First-principles data

formula & space group & case & theory & calculated lowest direct bandgap [eV] & measured \\
\hline
ordered Sn$_{0.25}$Ge$_{0.75}$O$_2$ & Cmmm & [001] axis strained uniaxially by -1.5% & PBE & 0.990 & - \\
ordered In$_{0.5}$AlGa$_{0.5}$O$_3$ & R3 & biaxially strained by +1% in the (0001) plane & BLYP+D3(BJ) & 2.901 & - \\
Sn3SiO8 & P2/m & - & HSE06@PBE & 2.849 & - \\
ordered Zr$_{0.5}$Ti$_{0.5}$O$_2$ & P$\bar{4}$m2 & external pressure of 2.5 GPa & GW (G₀W₀@PBE) & 3.965 & Zr0.5Ti0.5O2 (alloy, Pbcn) at ambient pressure: band gap = 3.65 eV (diffuse reflectance at room temperature) \\
tetrachlorostannane & P2/c & - & r²SCAN+rVV10 & 2.909 & - \\
ordered GaAs$_{0.75}$P$_{0.25}$ & P$\bar{4}$3m & - & HSE03 & 1.538 & GaAs0.75P0.25 (alloy, F-43m): band gap = 1.72 eV (film, photoluminescence) \\
InGa$_3$Al$_2$As$_6$ & P3m1 & biaxially strained by -0.5% in the (11$\bar{2}$0) plane & HSE06@PBE & 1.029 & - \\
TiSnS$_4$ & - & atomically thin sheet, at the lattice parameters of ZrSnS$_4$ & HSE06 & 1.625 & - \\
Ba$_2$SrZr$_3$O$_9$ & P4/mmm & - & HSE06 & 5.016 & - \\
Li$_2$HfWO$_6$ & R3 & - & HSEsol & 4.426 & - \\
ordered HfGe$_{0.5}$Si$_{0.5}$O$_4$ & Pm & +4.5% [001]/[010] shear strain & HSE06@PBE & 4.454 & - \\
CaMg$_2$Bi$_2$ & P$\bar{3}$m1 & - & r2SCAN & 1.134 & - \\
ordered CdS$_{0.2}$Se$_{0.4}$Te$_{0.4}$ & Imm2 & - & PBE0 & 1.930 & - \\
lithium iodate & P6$_3$ & [0001] axis strained uniaxially by +3% & PBEsol & 3.579 & - \\
ordered BaZr$_{0.5}$Ti$_{0.5}$O$_3$ & I4mm & at the lattice parameters of Pb$_2$ZrTiO$_6$ & r²SCAN0 & 5.057 & - \\
diamond cubic elemental silicon & - & - & HSE06@PBE & 3.288 & smallest direct gap = 3.4 eV (300 K) \\